| Formula | Functional | Volume [A^3/atom] | experimental value |
|---|---|---|---|
| cristobalite-type BO$_{4}$P | DFT (LDA) | 10.3 | volume 10.38 Å³/atom (diffraction) |